Within GGA-PBEsol, norsethite MgBaC2O6 (space group R-3m, #166) is found to have a static dielectric constant κ of 9.5.

Within WC, orthorhombic BaPd2SbBi (space group Pmm2, #25) (biaxially strained by +2.4% in the (001) plane) is found to have an electronic DOS in a window of about ±0.2 eV centered on the Fermi energy of 0.561 states/eV per atom.

orthorhombic HfSiO4 (space group Fmmm, #69) was studied in r²SCAN, where its longest Hf–neighbour distance in the first coordination sphere equals 1.939 Å.

tetragonal NbVC2 (space group P4/mmm, #123) was studied in GGA-PBE (remark: doubtful: it includes the strain energy of another functional's geometry), where its energy per atom referenced to the R-3m atomic arrangement equals 34.23 meV per atom.

tetragonal Ti2ZrPb3O9 (space group P4mm, #99) (uniaxially strained by +3% along [110]) was studied in GGA-PBE, where its average lateral strain equals -2.554 %.

Within GGA-PBE, tetragonal WSO6 (space group P4mm, #99) is found to have a calculated band gap of 1.39 eV.

LaYO3 (space group P3m1) (at 20 GPa) was studied in HSE06@PBE, where its calculated band gap equals 5.79 eV.

hexagonal AlBAs2 (space group P-6m2, #187) was studied in PBE+D3(BJ), where its density equals 3.655 g cm⁻³, its nearest-neighbor distance averaged over all atoms equals 2.193 Å, its lattice constant a equals 3.799 Å and its average As-site bond length (3 nearest neighbors) equals 2.193 Å.

CdIn2HfO6 (space group P-6m2) was studied in GGA-PBE, where its volume per atom equals 14.4 Å³ per atom.

tetragonal CoFeMn (space group I4mm, #107) (uniaxially strained by -1% along [110]) was studied in MEAM (force field), where its strain energy equals 0.365 meV per atom and its σ_uniaxial (tensile > 0) equals -0.977 GPa.

Within GGA-PBEsol, rhombohedral Ga3PO7 (space group R3m, #160) is found to have a lattice constant a of 7.917 Å, a lattice parameter c of 6.758 Å, a density of 4.782 g cm⁻³ and a nearest-neighbor distance averaged over all atoms of 1.718 Å. Experimentally, it has a = 7.897, c = 6.757 Å (single crystal, 293 K, single-crystal X-ray diffraction) and a density of 4.807 g/cm³ (single crystal, 293 K, X-ray density, single-crystal XRD).

gray tin (Sn) was studied in GGA-PBE, where its Poisson's ratio from the Hill-averaged bulk and shear moduli equals 0.259, its HV (empirical estimate) equals 3.175 GPa, its polycrystalline longitudinal sound velocity equals 3.462 km s⁻¹, its vt (polycrystal) equals 1.974 km s⁻¹ and its Debye temperature from elastic constants equals 196.8 K. Experimentally, it has a Debye temperature of 210 K (gray). Experimentally, Sn (I41/amd) has a Vickers hardness of 5 kgf/mm² and a transverse speed of sound of 1.67 km/s (polycrystal, 295 K). Experimentally, Sn (tetragonal, I41/amd) has a Poisson's ratio of 0.33 (298 K). Experimentally, Sn (white, I41/amd) has a longitudinal speed of sound of 3.3 km/s (298 K).

Cu2InAlO4 (space group C2/m) (-0.5% biaxial strain in the (001) plane) was studied in RPBE, where its strain energy equals 0.495 meV per atom and its average in-plane normal stress (+ tensile, − compressive) equals -1.277 GPa.

Within GGA-PBEsol, PdNiGe (space group P4/nmm) is found to have an electronic DOS in a window of about ±0.2 eV centered on the Fermi energy of 0.163 states/eV per atom.

Within GGA-PBE, orthorhombic In16Co7Dy2 (space group Cmmm, #65) is found to have a volume per atom of 20.4 Å³ per atom.

Within GFN1-xTB (tight binding), monoclinic ZnCu7 (space group P2/m, #10) is found to have a volume per atom of 14.6 Å³ per atom.